Simulation summary

We ran MS1 on a neutral Ir-on-Ga antisite (site 1 of 2) in MgScIr4Ga2 (P4/mmm) (32-atom cell) and found that its density of states within about 0.4 eV of the Fermi energy is 0.361 states/eV per atom.
We ran HISS on Bi2SO6 (C2/c, monoclinic) and found that its computed bandgap energy is 4.7 eV.
We ran r²SCAN+rVV10 on a neutral Ta interstitial in Hf3TaSe8 (P-3m1) (36-atom cell, from the pure elements) (remark: doubtful: it includes the strain energy of another functional's geometry) and found that its formation energy E_f is 1.3 eV.
We ran DFT-PBEsol on Bi2P2TeS (Pmn2_1, orthorhombic) and found that its BiPTe–BiPS mixing energy (Pnma endmembers as reference) is 17.28 meV/atom.
We ran r²SCAN+D3(BJ) on an Ir dopant on a Nb site (Ir_Nb) in NbVO5 (Pnma, orthorhombic) (1 out of 4) and found that its total spin moment per cell is 2 μ_B and its maximum local spin moment is 0.843 μ_B.
We ran PET-OMat-S (machine-learned potential) on Hf5NbFe4 (101) (P4/mmm, tetragonal) (9.2 Å thick layer) and found that its E_surf is 2.3 J m-2.
When RbCo3O6 (C2/m, monoclinic) is calculated with DFT-r2SCAN, the density of states within about 0.2 eV of the Fermi energy is 0.486 states/eV per atom, the spin polarisation near the Fermi level is -99.74 %, the GH is 27.15 GPa, the E_Hill is 72.54 GPa, the maximum local spin moment is 0.551 μ_B and the isotropic Poisson ratio (VRH) is 0.336.
When Zr2Sn (101) (I4/mcm, tetragonal) (6.6 Å thick layer) is calculated with DFT-r2SCAN, the E_surf is 1.6 J m-2.
We ran DFT-r2SCAN on a Sc dopant on a Hf site (Sc_Hf) in HfAsP (P4/nmm, tetragonal) (1 out of 8) and found that its length of lattice vector a is 3.611 Å, its unit cell dimension c is 8.033 Å, its mean distance between the dopant and its 9 nearest neighbours is 2.765 Å and its volumetric strain based on volume per atom is 0.021 %.
We ran DFT-HSE06 on a neutral Pt vacancy (next to 6 Se) in a sheet of VPt2SSe5 (27-atom cell) and found that its height difference Δz between the highest and lowest atoms is 3.738 Å, its average outward displacement of the defect's nearest neighbors is -0.140 Å and its maximum atomic displacement in the host lattice is 0.733 Å.
We ran DFT-HSE06 on the (001) surface of KSmF4 (Pnma) (15.3 Å film) and found that its computed bandgap energy is 5.5 eV.
We ran DFT-HSE06 on Cu4Cd2Ge2SeSTe6 (Cm, monoclinic) and found that its Cu2CdGeSeTe3–Cu2CdGeSTe3 mixing energy (Cm endmembers as reference) is 1.116 meV/atom.
We ran GAM on the (100) surface of AgIn2AsSe2 (I-4m2) (8.5 Å film) and found that its electron work function is 4.7 eV.
When K3InBr4 (100) (I4/mmm, tetragonal) (9.8 Å thick layer) is calculated with DFT-PBEsol, the EA is 2.0 eV.
When a Zn dopant on a Ti site (Zn_Ti) in AlB2-type titanium diboride (P6/mmm, hexagonal) (1 out of 8) is calculated with DFT (LDA) (remark: doubtful: it includes the strain energy of another functional's geometry), the ΔE_sub is 5.4 eV.
We ran MS-PBEl on CuBiS2 (100) (Fdd2, orthorhombic) (7.6 Å thick layer) (remark: doubtful: it includes the strain energy of another functional's geometry) and found that its E_surf is 0.1 J m-2.
When a Bi dopant on a Se site (Bi_Se) (next to 2 Ge and 1 Sn) in a sheet of SnGeSe2 (1 out of 16) is calculated with DFT-HSE06 (remark: doubtful: it relaxed to a cell whose proportions differ from the given one's by over 8%), the electron work function is 4.1 eV.
We ran DFT-r2SCAN on CoPt (11-20) (R3m, rhombohedral) (4.0 Å thick layer) and found that its mean NN distance is 2.447 Å, its vertical distance between the film's topmost and bottommost nuclei is 2.652 Å and its minimum nearest-neighbour distance is 2.153 Å.
When the (110) surface of GdHg (Pm-3m) (15.7 Å film) is calculated with DFT-PBEsol, the electron work function is 3.4 eV.
When a neutral Ga vacancy (site 4 of 4) in ScGa4Al3N8 (Cm) (32-atom cell) is calculated with M06-SX, the computed max. energy gap near EF is 1.177 eV, the computed energy gap between occupied and unoccupied states is 0.700 eV, the total spin moment per cell is 3 μ_B and the maximum local spin moment is 0.544 μ_B.
We ran DFT-HSE06 on the (11-20) surface of NiAs-type AlP (P63/mmc) (7.2 Å film) (remark: doubtful: it includes the strain energy of another functional's geometry) and found that its E_surf is 0.6 J m-2.
When PdAuAg4 (100) (C2/m, monoclinic) (17.0 Å thick layer) is calculated with DFT-r2SCAN, the electron work function is 4.2 eV.
Experimentally, undoped GaTaO4 (P2/c) has a band gap of 4.61 eV (powder, diffuse reflectance). We ran r²SCANh on a Re dopant on a Ta site (Re_Ta) in wolframite-type gallium tantalate (1 out of 4) (remark: doubtful) and found that its computed max. energy gap near EF is 1.723 eV.
When MoCu4 (110) (I4/mmm, tetragonal) (7.2 Å thick layer) is calculated with DFT (LDA) (remark: doubtful: it includes the strain energy of another functional's geometry), the E_surf is 2.6 J m-2.
We ran SevenNet-l3i5+D3(BJ) (machine-learned potential) on W substituting for Hg in stannite Cu2HgSiTe4 (I-42m) (1 in 4) and found that its ΔE_sub is 3.3 eV.
We ran DFT-r2SCAN on BaNiGe2 (11-20) (R-3m, rhombohedral) (14.2 Å thick layer) and found that its electron work function is 3.1 eV.
We ran DFT-r2SCAN on BaAuAs (Cmcm) and found that its length of lattice vector a is 4.572 Å, its cell parameter along the b axis is 7.913 Å, its unit cell dimension c is 9.126 Å, its ρ_calc is 8.232 g/cm³, its mean NN distance is 2.921 Å and its average distance d_avg from Au to the 3 nearest atoms is 2.639 Å.
When Y2Sc2BiTe3 (Cmmm, orthorhombic) is calculated with SOGGA11, the formation energy per atom is -1.5 eV per atom.
When a sheet of TiBi (P4/nmm, tetragonal) (1 monolayer) is calculated with DFT-r2SCAN (remark: doubtful), the electron work function is 4.3 eV.
We ran DFT-HSE06 on Li2TlAsS4 (I-42m, tetragonal) and found that its formation energy per atom is -0.7 eV per atom.
We ran PET-OMat-S (machine-learned potential) on the (010) surface of Y2ZnSn (P21/m) (6.3 Å film) and found that its E_surf is 1.0 J m-2.
We ran DFT-HSE06 on YRhBi2 (100) (P4/nmm, tetragonal) (6.8 Å thick layer) and found that its ionization energy is 4.1 eV.